Calculated properties

Compound & Space group & System & Theory & Remark & Result & observed \\
\hline
tetragonal BiGaAl2Sb4 & P-4m2 & - & DFT-PBE & - & density ρ 5.093 g/cm³; average distance from each atom to its closest neighbor 2.749 Å; unit-cell parameter a 4.483 Å; lattice parameter c 13.29 Å; ⟨dNN⟩ (Bi site, 4-fold coordination) 3.068 Å & - \\
Sc2H3P3O9 & P63/m & - & r²SCAN+D3(BJ)-ATM & - & softest optical mode frequency at q = 0 (negative if unstable) 68.78 cm⁻¹ & - \\
orthorhombic Sn2PbSi & Pmm2 & uniaxial [010] strain of +2.25% & DFT-PBEsol & - & mean density of states in a window of roughly ±0.2 eV centred on EF 0.120 states/eV per atom; strain energy per atom 2.709 meV atom⁻¹; uniaxial stress σ (positive in tension) 1.200 GPa & - \\
orthorhombic TaWMo2As4 & Pmm2 & - & PET-OMAD-S (machine-learned potential) & - & volume per atom 16.1 Å^3/atom & - \\
cubic Lu2ZnS4 & Fd-3m & - & MACE-MPA-0 (machine-learned potential) & - & B0 69 GPa & - \\
epsilon-GaTe & - & - & PBE+D3(BJ) & - & volume per atom 29.8 Å^3/atom & GaTe (C2/m): volume = 29.94 Å³/atom (diffraction) \\
stannite-type Cu2MnSnS4 & - & (100) plane strained biaxially by +1.5% & DFT-PBE & - & total magnetic moment per atom 0.61 μB/atom & unstrained Cu2MnSnS4 (I-42m): saturation moment per atom = 0.5875 μB (in a saturating field, 1.4 K, vibrating-sample magnetometry) \\
moissanite-6H (SiC) & - & - & DFT-r2SCAN & doubtful: it includes the strain energy of another functional's geometry & structural energy difference relative to the R3m form -0.72 meV atom⁻¹ & - \\
rhombohedral ZrSi3C2Ge2 & R3m & external pressure of 4 GPa & DFT-PBEsol & - & ΔV/V -3.133 % & - \\
beta-BaCu2S2 & - & uniaxial [100] strain of -2% & PBE+D3 & - & strain energy per atom 2.815 meV atom⁻¹; uniaxial stress σ (positive in tension) -2.379 GPa & - \\
Co3Au & Pm-3m & - & DFT-PBEsol & - & mean density of states in a window of roughly ±0.2 eV centred on EF 1.060 states/eV per atom; ⟨vF⟩ 3.448 10⁵ m/s; spin polarization near EF -74.59 %; GH 106.9 GPa; Young's modulus (Voigt–Reuss–Hill average) 274.9 GPa; c11 310.8 GPa & - \\
hexagonal KSrCO3F & P-6m2 & uniaxial [0001] strain of +0.75% & DFT-PBEsol & - & static dielectric constant ε0 12.2 & - \\
Hf3SnS8 & - & atomically thin sheet & DFT-PBE & - & ΔHf -1.24 eV/atom & - \\
tetragonal NaLaTi2O6 & I-42m & [110], [001] shear strain component = +3% & DFT-PBEsol & - & strain energy per atom 2.908 meV atom⁻¹; shear stress 2.822 GPa & - \\
monoclinic Pd2Ni2GeSi3 & Pm & - & DFT-r2SCAN & - & mean density of states in a window of roughly ±0.2 eV centred on EF 0.317 states/eV per atom & - \\
orthorhombic Li4Co4PAs3 & Amm2 & - & MACE-MPA-0 (machine-learned potential) & - & B0 62 GPa & - \\